Crystal & Space group & Case & Functional & Average volume per atom [Å3/atom] & expt. \\
\hline
TaMo & Pm-3m & - & PET-OMat-S (machine-learned potential) & 17 & - \\
rhombohedral Sb & R-3m & at 1 GPa & PBEsol & 29 & Sb (R-3m) at ambient pressure: volume 30.14 Å³/atom (diffraction) \\
B6 Ti1 V2 & R-3m, rhombohedral & - & LDA & 8 & - \\
zinc-blende SiGe & - & -1% biaxial strain in the (001) plane & PET-OMat-S (machine-learned potential) & 22 & - \\
rock-salt potassium hydride & - & - & MS2 & 22 & volume 23.15 Å³/atom (diffraction) \\
defect chalcopyrite mercury gallium telluride & - & - & PBEsol & 31 & - \\
zircon-type lutetium vanadate & - & - & PET-OMAD-S (machine-learned potential) & 13 & volume 12.80 Å³/atom (298 K, diffraction) \\
S1 Se1 Zn2 & P-4m2, tetragonal & +1.5% biaxial strain in the (001) plane & LDA & 20 & - \\
Al2 As2 In1 P1 & P3m1, trigonal & -0.75% uniaxial strain along [1-100] & GFN1-xTB (tight binding) & 23 & - \\
C15 KBi$_{2}$ & - & - & PBEsol & 35 & - \\
fcc platinum & - & at 2.5 GPa & LDA & 15 & Pt (Fm-3m) at ambient pressure: volume 15.08 Å³/atom (diffraction) \\
TlBiS$_{2}$ (thallium bismuth disulfide) & R-3m, rhombohedral & - & PET-MAD-S 1.6 (machine-learned potential) & 27 & volume 26.59 Å³/atom (295 K, diffraction) \\